Sc₂InAl₂N₅ [R3̄m, No. 166], ε_biax = +4.5% in the (0001) plane by PET-MAD-S 1.6 (machine-learned potential) => mean atomic volume 11.1 Å^3/atom
Zr₃Mn₃Bi₂ [R32, No. 155] by DFT-PBE => mean atomic volume 19.9 Å^3/atom
WTe₃O₁₂ [Pmm2, No. 25] by rev-vdW-DF2 => mean atomic volume 12.0 Å^3/atom
La₂RuAlO₆ [P4/mmm, No. 123] by MACE-MPA-0 (machine-learned potential) => mean atomic volume 11.9 Å^3/atom
GeScGaTe₄ [R3m, No. 160] by rev-vdW-DF2 => mean atomic volume 28.2 Å^3/atom
Y2Sc3N5 [I4/mmm] by DFT-PBEsol => mean atomic volume 12.5 Å^3/atom
Bi2Pd [I4/mmm], +1.2% biaxial strain in the (001) plane by DFT (LDA) => mean atomic volume 24.1 Å^3/atom; vs measured: unstrained Bi2Pd (I4/mmm): volume 24.46 Å³/atom (diffraction)
InB₃As₄ [P4̄3m, No. 215] by PET-MAD-S 1.6 (machine-learned potential) => mean atomic volume 17.1 Å^3/atom
Cd5Se2Te3 [R3m] by DFT-PBEsol => mean atomic volume 31.8 Å^3/atom
Ru₂CoSn [Fm3̄m, No. 225] by SevenNet-l3i5 (machine-learned potential) => mean atomic volume 14.7 Å^3/atom
Sr₂SO₅ [C2/m, No. 12] by SCAN => mean atomic volume 15.2 Å^3/atom
ordered Ta₀.₆Nb₀.₄N [Amm2, No. 38], ε_biax = -1% in the (001) plane by DFT-r2SCAN => mean atomic volume 10.7 Å^3/atom
ordered Cd₀.₂₅Mg₀.₇₅O [P3m1, No. 156] by MACE-MPA-0 (machine-learned potential) => mean atomic volume 13.3 Å^3/atom
CoWP [Pnma, No. 62] by WC => mean atomic volume 12.0 Å^3/atom
K₃TaO₈ [I4̄2m, No. 121] by DFT (LDA) => mean atomic volume 13.8 Å^3/atom
SiO2 [C2], -2% biaxial strain in the (001) plane by CHGNet 0.3.0+D3(BJ) (machine-learned potential) => mean atomic volume 16.6 Å^3/atom; vs measured: unstrained SiO2 (P3121): volume 12.56 Å³/atom (diffraction)
hcp silver, ε_biax = +1.5% in the (0001) plane by EAM (force field) => mean atomic volume 17.4 Å^3/atom; vs measured: unstrained Ag (P63/mmc): volume 17.81 Å³/atom (diffraction)
ZrTi3Se8 [Cmmm] by MACE-MPA-0 (machine-learned potential) => mean atomic volume 24.4 Å^3/atom
Ag2Li3F5 [I4/mmm], at 4.5 GPa by DFT-PBEsol => mean atomic volume 9.8 Å^3/atom
Sr2ZrTiO6 [I4/m], at 2 GPa by PET-OMAD-S (machine-learned potential) => mean atomic volume 12.5 Å^3/atom
PdNi7Si8 [Pm], +1% biaxial strain in the (010) plane by DFT-PBE => mean atomic volume 12.6 Å^3/atom
In2PAs [P-4m2] by GFN1-xTB (tight binding) => mean atomic volume 27.2 Å^3/atom
B₂Al₂N₃P [Pmm2, No. 25] by rev-vdW-DF2 => mean atomic volume 9.6 Å^3/atom
dhcp aluminum by optB88-vdW => mean atomic volume 16.7 Å^3/atom; vs measured: Al (Fm-3m): volume 16.60 Å³/atom (diffraction)